Simulation summary

## Mg-Sn compound Mg5Sn3 in P4/mmm
PET-OMat-S (machine-learned potential) results
mean atomic volume: 24 Å³ per atom

## WOBr4 in I4
rev-vdW-DF2 results
computed band gap: 1.0 eV

## Hf2Pt2S3Se5 in Pm
r²SCAN+rVV10 results
onset energy of strong light absorption (abs. coeff. 10/μm): 1.680 eV
reflectance at 589 nm: 47.07 %
refractive index n (λ = 589 nm): 4.717
imaginary refractive index (589 nm): 1.721
refractive index n (λ = 193 nm): 2.264
imaginary refractive index (193 nm): 1.570

## Pd6SiSb in P4/mmm
MACE-MPA-0 (machine-learned potential) results
lowest ω_opt(Γ) (< 0 if imaginary): -64.11 cm-1

## Fe-Co-Ga compound FeCo4Ga3 in P4/mmm
PBEsol+DMFT results
largest persistent d-electron local moment in the paramagnet: 2.524 μ_B
max. instantaneous d moment: 2.747 μ_B

## sodium neptunium oxide (Na3NpO4) in Fmmm
DFT (PBEsol) results
mean atomic volume: 13 Å³ per atom
lab value: volume = 13.41 Å³/atom (298 K, diffraction)

## Rb2BaZn2S4 in P-1
DFT (PBEsol) results
remark: doubtful: it relaxed to a cell whose proportions differ from the given one's by over 8%
mean atomic volume: 28 Å³ per atom

## niobium molybdenum oxide (NbMoO5) in Pmma, on the lattice of IrMoO5
DFT (r2SCAN) results
average DOS within approximately ±0.4 eV of the Fermi level: 0.268 states/eV per atom

## Mg6Te5Se in C2/m
DFT (r2SCAN) results
ΔEf: -1.1 eV atom⁻¹

## Mn-Pd compound MnPd in P4/mmm, +1.5% uniaxial strain along [001]
optB86b-vdW results
mean atomic volume: 14 Å³ per atom
lab value: unstrained MnPd (P4/mmm): volume = 14.84 Å³/atom (diffraction)

## Nb3B2 in P4/mbm
hybrid DFT (HSE06) results
ΔEf: -0.8 eV atom⁻¹

## thallium cobalt chromium oxide (TlCoCrO6) in P312
SevenNet-0 (machine-learned potential) results
Hill shear modulus: 18.81 GPa
VRH-averaged elastic modulus E: 53.10 GPa
elastic stiffness constant C11: 151.8 GPa
elastic stiffness constant C12: 117.4 GPa
elastic stiffness constant C13: 65.03 GPa
elastic stiffness constant C33: 123.9 GPa

## 15R-ZnS in R3m
hybrid DFT (HSE06) results
mean atomic volume: 20 Å³ per atom
lab value: volume = 19.85 Å³/atom (15-layer polytype, diffraction)

## strontium bismuth sulfide (SrBi2S4) in Cmcm
DFT (r2SCAN) results
computed minimum direct band gap: 1.311 eV

## TaRhNi2 in P4/mmm
hybrid DFT (HSE06) results
elastic stiffness constant C13: 183.1 GPa
elastic stiffness constant C33: 367.8 GPa
elastic stiffness constant C44: 148.9 GPa
VRH Poisson's ratio: 0.292
longitudinal sound speed in the polycrystalline material: 5.692 km/s
transverse sound velocity vt of the polycrystalline aggregate: 3.084 km/s

## Ni-Al compound NiAl3 in P63/mmc
PBEsol+DMFT results
computed band gap: 0.0 eV
lab value: NiAl3 (Pnma): band gap = 0 eV (metallic, no gap)

## C2H6Cl5TaS in Cmc21
SevenNet-0+D3(BJ) (machine-learned potential) results
remark: without LO-TO splitting
maximum zone-center phonon frequency (no LO-TO splitting): 3052 cm-1

## silver copper sulfide (Ag3CuS2) in I41/a, -1.6% biaxial strain in the (001) plane
DD-r²SCANH results
remark: doubtful
imaginary refractive index (589 nm): 0.177

## C12H4I4Se2S4 in P-1, at 4 GPa
BEEF-vdW results
mean atomic volume: 16 Å³ per atom

## C12H8N2Te4 in P-1
r²SCAN+D3(BJ) results
compression modulus: 19 GPa

## Nb-V-Cr-Co compound Nb3VCr2Co2 in Fmm2
HSE12s results
computed band gap: 0.0 eV

## CaZnAsI in R-3m, +1.8% shear strain between [1-100] and [0001]
HSE06+D3(BJ) results
computed minimum direct band gap: 1.543 eV

## Fe-Ir compound FeIr3 in P63/mmc, on the lattice of WIr3
DFT (PBEsol) results
average DOS within approximately ±0.2 eV of the Fermi level: 1.205 states/eV per atom
spin polarization P close to the Fermi level: 52.31 %
largest on-site spin moment: 2.699 μ_B

## barium strontium chloride (BaSrCl4) in P4/mmm, +0.8% biaxial strain in the (110) plane
TASK results
electron effective mass m*: 0.85 m_e

## Ni-Ag-Ga compound Ni4AgGa in Cmmm
GAM results
average DOS within approximately ±0.2 eV of the Fermi level: 1.200 states/eV per atom

## iron nickel silicide (Fe5Ni4Si3) in Imm2, Imm2 order with 50% unlike pairs
SevenNet-0 (machine-learned potential) results
ΔEf: -0.3 eV atom⁻¹

## Ru2Co3Ag3 in Pmm2
DFT (PBEsol) results
magnetization M: 1.0 μ_B/atom

## uranium cadmium oxide (UCd2O5) in C2/c, +3% biaxial strain in the (001) plane
DFT (PBEsol) results
mean atomic volume: 15 Å³ per atom

## Pb5BeS3Se3 in P3m1, on the lattice of Hg5BeS3Se3
PBE0 results
computed band gap: 1.6 eV

## hafnium zirconium vanadium nitride (Hf2ZrVN4) in Pmmm, at 12 GPa
HISS results
mean atomic volume: 11 Å³ per atom

## ytterbium europium bismuth oxide (Yb2Eu2Bi2O) in I4/mmm, +4.5% biaxial strain in the (001) plane
rMS-RPBEl results
remark: 4f moments left out
spin polarization P close to the Fermi level: 98.74 %
largest on-site spin moment: 6.647 μ_B

## CsHfSb in P4/nmm
DFT (PBEsol) results
average DOS within approximately ±0.2 eV of the Fermi level: 1.060 states/eV per atom